HSE12s predicts that TaVPt6 (Cmmm) (remark: doubtful) has a volume per atom of 15.2 Å^3/atom.

hybrid DFT (HSE06) gives TiCr2 (Fd-3m) ((001)-plane biaxial strain: +3%) a volume per atom of 13.3 Å^3/atom. In experiments on unstrained TiCr2 (P63/mmc), the volume is 14.05 Å³/atom (diffraction).

MACE-MPA-0 (machine-learned potential) gives Na3ScCl6 (R-3) a volume per atom of 26.0 Å^3/atom.

DFT (PBEsol) predicts that In3AsSb2 (P3m1) has a volume per atom of 32.5 Å^3/atom.

DFT (PBEsol) gives CaAu2Ga3 (P6/mmm) a volume per atom of 18.8 Å^3/atom.

optB88-vdW predicts that CuIr3 (Cmmm) (+1.2% uniaxial strain along [100]) has a volume per atom of 14.2 Å^3/atom.

DFT (PBEsol) gives Ba2Cu3S5 (Cmmm) a volume per atom of 23.0 Å^3/atom.

DFT (r2SCAN) gives Cr3MoRu2 (R-3m) a volume per atom of 12.9 Å^3/atom.

rVV10 predicts that BiSBr (P-1) has a volume per atom of 28.7 Å^3/atom. In the lab, BiSBr (Pnma) shows a volume of 26.00 Å³/atom (diffraction).

DFT (PBEsol) gives alpha-SnS (Pnma) (remark: doubtful: it relaxed to a cell whose proportions differ from the given one's by over 8%) a volume per atom of 23.5 Å^3/atom. As measured, it has a volume of 24.19 Å³/atom (diffraction).

DFT (PBEsol) predicts that Sr2ScSbO6 (I4/m) ((110)-plane biaxial strain: -0.8%) has a volume per atom of 12.8 Å^3/atom.

DFT (PBEsol) gives Lu2TeSeH2 (P-6m2) a volume per atom of 16.2 Å^3/atom.

MACE-MPA-0 (machine-learned potential) gives Ga2S2Te (I41md) ((110)-plane biaxial strain: +0.75%) a volume per atom of 27.6 Å^3/atom.

DFT (r2SCAN) predicts that zincblende SiGe (F-43m) has a volume per atom of 21.3 Å^3/atom.

r2SCAN+D3(BJ) gives BSeCl (Amm2) a volume per atom of 24.4 Å^3/atom.

PET-OMat-S (machine-learned potential) gives Be3P2 (P63/mmc) a volume per atom of 13.7 Å^3/atom.

hybrid DFT (HSE06) predicts that LaNiPtGa (R3m) has a volume per atom of 19.7 Å^3/atom.

MACE-MPA-0 (machine-learned potential) gives CrRh (P4/mmm) a volume per atom of 13.3 Å^3/atom.

DFT (LDA) gives MgAu4Sn (F-43m) a volume per atom of 19.0 Å^3/atom.

MACE-MPA-0+D3(BJ) (machine-learned potential) predicts that chalcopyrite CdSnAs2 (I-42d) ((110)-plane biaxial strain: +1.6%) has a volume per atom of 28.7 Å^3/atom.

DFT (LDA) predicts that Ti2RuPtGa2 (P-6m2) has a volume per atom of 14.3 Å^3/atom.

DFT (PBEsol) predicts that Cd4ZnSe2Te3 (Imm2) has a volume per atom of 30.4 Å^3/atom.

PET-OMat-S (machine-learned potential) gives KAu2PSe4 (I222) (under 1.5 GPa) a volume per atom of 27.2 Å^3/atom.

hybrid DFT (HSE06) gives Cu2CdSnSe3Te (Cm) ((010)-plane biaxial strain: -0.5%) a volume per atom of 26.0 Å^3/atom.